DFT results

crystal & symmetry & method & remark & result & expt. \\
\hline
Cs1 Mg1 S3 Y1 & Cmcm & HSE06 & - & calculated minimum direct band gap 3.95 eV; calculated E_g^SOC 3.87 eV & - \\
Ca7 N6 Sn1 & Ibam & HSE06 & - & calculated minimum direct band gap 2.20 eV; calculated E_g^SOC 2.09 eV; calculated minimum direct band gap with spin-orbit coupling 2.20 eV & - \\
Ba1 Bi1 K1 O4 & I4mm & HSE06 & - & calculated minimum direct band gap 2.86 eV; calculated E_g^SOC 2.47 eV; calculated minimum direct band gap with spin-orbit coupling 2.85 eV & - \\
Ba1 O10 Si3 Yb2 & P21/m & r2SCAN & - & calculated minimum direct band gap 0.96 eV; calculated E_g^SOC 0.82 eV & - \\
C10H4ClNO2S2 & Pnma & HSE06 & - & calculated minimum direct band gap 1.94 eV; calculated E_g^SOC 1.68 eV & - \\
As1 Cr2 Na2 S6 & C2/m & r2SCAN & - & calculated minimum direct band gap 1.20 eV & - \\
VBO4 & I-4 & HSE06 & - & calculated minimum direct band gap 4.50 eV; calculated E_g^SOC 4.49 eV & - \\
Br5 Mn1 Pb1 Rb1 & C2/c & HSE06 & - & calculated minimum direct band gap 4.11 eV; calculated E_g^SOC 3.39 eV & - \\
C17H17N3O2S & P21 & HSE06 & - & calculated minimum direct band gap 4.51 eV; calculated E_g^SOC 4.50 eV & - \\
HP-clinoenstatite magnesium metasilicate & - & GW (G₀W₀@r2SCAN) & - & calculated minimum direct band gap 8.47 eV; QP weight at the VBM 0.81; quasiparticle weight at the conduction band minimum 0.87 & MgSiO3 (enstatite, Pbca): band gap 8.8 eV (300 K, normal-incidence specular reflectance) \\
B3N3H3Br3 & Pnma & HSE06 & - & calculated minimum direct band gap 6.21 eV; calculated E_g^SOC 6.14 eV & - \\
molybdenum trioxide & Pc & r2SCAN+rVV10 & - & calculated minimum direct band gap 2.82 eV & MoO3 (orthorhombic alpha-MoO3, Pnma): smallest direct gap 3.2 eV (nanostructure, diffuse reflectance spectroscopy) \\
sodium gadolinium fluoride & I41/amd & HSE06 & - & calculated minimum direct band gap 9.02 eV & - \\
Ba1 F1 Sb1 Se2 & P-1 & HSE06 & - & calculated minimum direct band gap 2.11 eV; calculated E_g^SOC 1.79 eV; calculated minimum direct band gap with spin-orbit coupling 2.03 eV & - \\
Ag3 C6 Cd1 N6 Rb1 & P312 & HSE06 & - & calculated minimum direct band gap 3.77 eV; calculated E_g^SOC 3.73 eV & - \\
F4 Mo1 Na2 O2 & P21/c & HSE06 & - & calculated minimum direct band gap 5.28 eV; calculated E_g^SOC 5.25 eV & - \\
Ag1 F8 Sr2 & Immm & HSE06 & - & calculated minimum direct band gap 2.90 eV & - \\
FrSm2CuS4 & Cmcm & r2SCAN+rVV10 & 4f levels left out & calculated minimum direct band gap 1.08 eV; calculated E_g^SOC 1.04 eV; calculated minimum direct band gap with spin-orbit coupling 1.06 eV & - \\
Cr1 P2 Rb1 S4 Se3 & C2 & r2SCAN+rVV10 & - & calculated minimum direct band gap 2.05 eV & - \\
Ac1 La1 Rb2 Se4 & P2/m & r2SCAN+rVV10 & - & calculated minimum direct band gap 2.69 eV; calculated E_g^SOC 2.52 eV & - \\
Ni1 P2 Rb2 & Cmcm & r2SCAN+rVV10 & - & calculated minimum direct band gap 0.86 eV & - \\
Fr2 Nb1 Rb1 Te4 & I-42m & HSE06 & - & calculated minimum direct band gap 1.88 eV; calculated E_g^SOC 1.72 eV; calculated minimum direct band gap with spin-orbit coupling 1.72 eV & - \\
Na4IrO5 & P-1 & HSE06 & - & calculated minimum direct band gap 2.26 eV & - \\
C13H13NOSe & P-1 & r2SCAN+rVV10 & - & calculated minimum direct band gap 2.56 eV & - \\
C15H16O2S & P-1 & HSE06 & - & calculated minimum direct band gap 2.91 eV; calculated E_g^SOC 2.85 eV & - \\
Ag1 Cl6 Cs1 Pu1 & P-31c & HSE06 & - & calculated minimum direct band gap 1.86 eV & - \\
F8 Rb1 Tc1 & P4/nmm & HSE06 & - & calculated minimum direct band gap 2.62 eV; calculated E_g^SOC 2.58 eV & - \\
Ca1 K5 P4 Ta1 & Cc & HSE06 & - & calculated minimum direct band gap 2.16 eV; calculated E_g^SOC 2.04 eV; calculated minimum direct band gap with spin-orbit coupling 2.15 eV & - \\
BaGe2Br6 & C2/m & HSE06 & - & calculated minimum direct band gap 2.68 eV; calculated E_g^SOC 2.65 eV & - \\
Li2 O6 Pb2 W1 & P-3 & HSE06 & - & calculated minimum direct band gap 3.79 eV; calculated E_g^SOC 2.80 eV; calculated minimum direct band gap with spin-orbit coupling 3.66 eV & - \\
Mg9 O24 V10 & P-1 & HSE06 & - & calculated minimum direct band gap 2.28 eV & - \\
Al1 Cu2 La1 S4 & I222 & HSE06 & - & calculated minimum direct band gap 1.43 eV; calculated E_g^SOC 1.24 eV & - \\